Calculated properties

compound & space group & case & experiment & method & remark & result \\
\hline
ordered Ta0.5Nb0.5Co3 & P-6m2, hexagonal & - & - & rSCAN & - & density of states within about 0.2 eV of the Fermi level 0.862 states/eV per atom \\
Mn3Sn & P63/mmc, hexagonal & collinear AFM, moments changing sign from one (0001) plane to the next & Mn3Sn (P63/mmc): ordered moment = 3 μB (for Mn, by neutron diffraction) & AM05 & - & density of states within about 0.2 eV of the Fermi level 0.721 states/eV per atom; largest spin moment on one atom 1.847 μB; energy relative to the ferromagnetic start -37.75 meV per Mn atom \\
In4C2Ge & R3m, rhombohedral & - & - & rev-vdW-DF2 & - & density of states within about 0.2 eV of the Fermi level 0.306 states/eV per atom \\
ordered Sn0.25Ge0.625Si0.125 & P3m1, trigonal & applied [0001]–[11-20] shear of +3.6% & - & DFT-PBEsol & - & density of states within about 0.2 eV of the Fermi level 0.122 states/eV per atom; energy relative to the unstrained cell 3.066 meV/atom; shear stress 1.089 GPa \\
TiGa3 & Pm-3m, cubic & lattice parameters set to ScGa3 values & - & DFT (r2SCAN) & - & density of states within about 0.2 eV of the Fermi level 0.570 states/eV per atom; mean Fermi velocity 5.612 10⁵ m/s \\
Zr3AlN & Cmcm, orthorhombic & - & - & DFT-PBEsol & - & density of states within about 0.2 eV of the Fermi level 0.605 states/eV per atom \\
EuIn2As2 & P63/mmc, hexagonal & uniaxial [1-100] strain of -1% & - & DFT-PBEsol & doubtful & density of states within about 0.2 eV of the Fermi level 0.243 states/eV per atom; spin polarisation near the Fermi level 88.16 % \\
Fe6GaSn & P-6m2 & spins alternating (0001) planes & - & DFT (r2SCAN) & - & density of states within about 0.2 eV of the Fermi level 0.874 states/eV per atom; spin polarisation near the Fermi level -9.47 %; largest spin moment on one atom 2.558 μB \\
AgAu4Sb & P-6m2, hexagonal & - & - & BLYP & - & density of states within about 0.2 eV of the Fermi level 0.340 states/eV per atom \\
CuPdNiGa & F-43m & at 2.5 GPa & - & optB88-vdW & - & density of states within about 0.2 eV of the Fermi level 0.525 states/eV per atom; mean Fermi velocity 5.757 10⁵ m/s \\
CuCo2CrO4 & C2/m & +0.5% biaxial strain in the (001) plane & - & DFT-PBEsol & - & density of states within about 0.2 eV of the Fermi level 0.248 states/eV per atom; spin polarisation near the Fermi level 13.68 %; largest spin moment on one atom 3.302 μB; energy relative to the unstrained cell 0.473 meV/atom; mean in-plane stress, positive in tension 1.721 GPa \\
ordered Al0.75In0.25P & Pm-3m, cubic & - & - & DFT (LDA) & - & density of states within about 0.2 eV of the Fermi level 0.444 states/eV per atom \\
Fe2Pt3Pd3 & P4mm, tetragonal & ε_biax = +0.8% in the (001) plane & - & DFT-PBEsol & - & density of states within about 0.2 eV of the Fermi level 1.065 states/eV per atom; spin polarisation near the Fermi level -41.44 %; largest spin moment on one atom 3.221 μB; mean in-plane stress, positive in tension 2.042 GPa \\
CaHfNi2C2 & P-4m2, tetragonal & ε_biax = -3% in the (001) plane & - & AM05 & - & density of states within about 0.2 eV of the Fermi level 0.392 states/eV per atom; energy relative to the unstrained cell 33.76 meV/atom; mean in-plane stress, positive in tension -13.36 GPa \\
titanium & Im-3m, cubic & - & - & DFT-PBE & - & density of states within about 0.2 eV of the Fermi level 2.454 states/eV per atom; mean Fermi velocity 2.828 10⁵ m/s; largest spin moment on one atom 0.000 μB \\
NaCl-type zinc telluride & - & - & - & PW91 & - & density of states within about 0.2 eV of the Fermi level 0.487 states/eV per atom; mean Fermi velocity 6.585 10⁵ m/s \\